ZrTi₂NbSi₈ (Pmm2, No. 25) / GGA-PBEsol / density of states within about 0.4 eV of the Fermi level: 0.354 states/eV per atom
CoNi₇Si₃Ge (Pm, No. 6), +2.4% uniaxial strain along [001], other dimensions held / RPBE / density of states within about 0.4 eV of the Fermi level: 0.465 states/eV per atom
CuFe₂Co₂Ni₇ (P4̄m2, No. 115) / r2SCAN meta-GGA / density of states within about 0.4 eV of the Fermi level: 0.764 states/eV per atom / spin polarisation near the Fermi level: -64.05 % / largest spin moment on one atom: 3.012 μB
Ni₃O₄ spinel, at 8 GPa / GGA-PBE / density of states within about 0.4 eV of the Fermi level: 0.456 states/eV per atom / largest spin moment on one atom: 1.142 μB
ScMn6Sn6 (P6/mmm), spins ferromagnetic / GGA-PBE / density of states within about 0.4 eV of the Fermi level: 0.495 states/eV per atom / spin polarisation near the Fermi level: -22.91 % / largest spin moment on one atom: 2.525 μB [observed: ScMn6Sn6 (P6/mmm): ordered moment = 2.19 μB (for Mn, 2 K, neutron diffraction)]
Ba₃ZrNbSnO₉ (Amm2, No. 38) / GGA-PBE (remark: doubtful) / density of states within about 0.4 eV of the Fermi level: 0.224 states/eV per atom
LaIr₃ (R3̄m, No. 166), at 8 GPa / GGA-PBEsol / density of states within about 0.4 eV of the Fermi level: 0.873 states/eV per atom
Pt₂SSe₃ (P2/m, No. 10), -4.5% uniaxial strain along [010] / optB88-vdW (remark: doubtful: the average over energy may be far from the value at the Fermi level itself, and can even change the other way) / density of states within about 0.4 eV of the Fermi level: 0.222 states/eV per atom
Ni₂AgTe₄ (Fd3̄m, No. 227) / GGA-PBEsol / density of states within about 0.4 eV of the Fermi level: 0.614 states/eV per atom
SrHfRu2Ge2 (Pmn21), +2% uniaxial strain along [010] / GGA-PBE / density of states within about 0.4 eV of the Fermi level: 0.607 states/eV per atom / energy relative to the unstrained cell: 1.211 meV/atom / uniaxial stress, positive in tension: 1.160 GPa
orthorhombic tungsten ditelluride, +2% uniaxial strain along [010] / r2SCAN+D3(BJ) / density of states within about 0.4 eV of the Fermi level: 0.248 states/eV per atom / energy relative to the unstrained cell: 5.120 meV/atom / uniaxial stress, positive in tension: 3.004 GPa
TiPdNi₂Si₈ (Cmmm, No. 65) / WC / density of states within about 0.4 eV of the Fermi level: 0.427 states/eV per atom
Nb2TiVO8 (Cm), +1.5% uniaxial strain along [001] / GGA-PBE / density of states within about 0.4 eV of the Fermi level: 0.397 states/eV per atom / spin polarisation near the Fermi level: 53.03 % / largest spin moment on one atom: 1.700 μB
RuPtCu₂Al₈ (C2, No. 5) / revPBE / density of states within about 0.4 eV of the Fermi level: 0.451 states/eV per atom
Pt₄S₃Se₅ (P3m1, No. 156), -1.6% biaxial strain in the (0001) plane / PBE+D3(BJ) / density of states within about 0.4 eV of the Fermi level: 0.209 states/eV per atom / energy relative to the unstrained cell: 6.298 meV/atom / mean in-plane stress, positive in tension: -3.341 GPa
Ta₂NbWS₈ (P2/m, No. 10) / GGA-PBE / density of states within about 0.4 eV of the Fermi level: 0.558 states/eV per atom
LiNbS₂ (P6̄m2, No. 187) / GGA-PBEsol / density of states within about 0.4 eV of the Fermi level: 0.327 states/eV per atom / energy relative to the P63/mmc order: 282.9 meV/atom
Mo₅CrN₆ (C2/m, No. 12), -3% biaxial strain in the (001) plane / DFT-LDA / density of states within about 0.4 eV of the Fermi level: 0.547 states/eV per atom
Sr₃FeN₃ (P6₃/m, No. 176), on the lattice of Ba3FeN3 / SCAN (remark: doubtful) / density of states within about 0.4 eV of the Fermi level: 0.147 states/eV per atom
Sr₂ZrRuO₆ (P4/mbm, No. 127), +2% uniaxial strain along [110] / r2SCAN meta-GGA / density of states within about 0.4 eV of the Fermi level: 0.364 states/eV per atom
antiperovskite Fe₃GaC, spins ferromagnetic / r2SCAN meta-GGA / density of states within about 0.4 eV of the Fermi level: 0.746 states/eV per atom / spin polarisation near the Fermi level: -50.76 % / largest spin moment on one atom: 2.025 μB
NbZrGe₂O₈ (P4̄m2, No. 115) / LAK (remark: doubtful) / density of states within about 0.4 eV of the Fermi level: 0.182 states/eV per atom
Hf₂SSe₂Te (P3m1, No. 156), P3m1 order with 40% unlike pairs / GGA-PBE / density of states within about 0.4 eV of the Fermi level: 0.173 states/eV per atom
CdFeTe₂ (P4̄m2, No. 115), +2% biaxial strain in the (001) plane / GGA-PBE (remark: doubtful) / density of states within about 0.4 eV of the Fermi level: 0.693 states/eV per atom
hcp nickel, spins alternating (0001) planes / GGA-PBE (remark: doubtful: the average over energy may be far from the value at the Fermi level itself, and can even change the other way) / density of states within about 0.4 eV of the Fermi level: 2.213 states/eV per atom
NbRu3O8 (Cmmm), -4.5% uniaxial strain along [100] / GGA-PBE / density of states within about 0.4 eV of the Fermi level: 0.583 states/eV per atom / energy relative to the unstrained cell: 15.05 meV/atom / uniaxial stress, positive in tension: -10.41 GPa
Re4S3Se3Te2 (Pm) / LAK / density of states within about 0.4 eV of the Fermi level: 0.249 states/eV per atom
MoFe₂Al (I4/mmm, No. 139), -3% biaxial strain in the (001) plane / GGA-PBE / density of states within about 0.4 eV of the Fermi level: 0.770 states/eV per atom / largest spin moment on one atom: 1.042 μB / energy relative to the unstrained cell: 25.14 meV/atom / mean in-plane stress, positive in tension: -9.497 GPa
Co4Pt2TiNiAl8 (Imm2) / r2SCAN meta-GGA / density of states within about 0.4 eV of the Fermi level: 0.478 states/eV per atom
ZrTi3S8 (P-4m2) / r2SCAN meta-GGA / density of states within about 0.4 eV of the Fermi level: 0.130 states/eV per atom
Pt₆FeNi₇ (P4/mmm, No. 123) / r2SCAN meta-GGA / density of states within about 0.4 eV of the Fermi level: 0.959 states/eV per atom / spin polarisation near the Fermi level: -54.01 % / largest spin moment on one atom: 3.177 μB
Ta₃VO₈ (P2/m, No. 10), +1% biaxial strain in the (001) plane / GGA-PBE / density of states within about 0.4 eV of the Fermi level: 0.449 states/eV per atom / spin polarisation near the Fermi level: 33.76 % / largest spin moment on one atom: 2.060 μB / mean in-plane stress, positive in tension: 2.254 GPa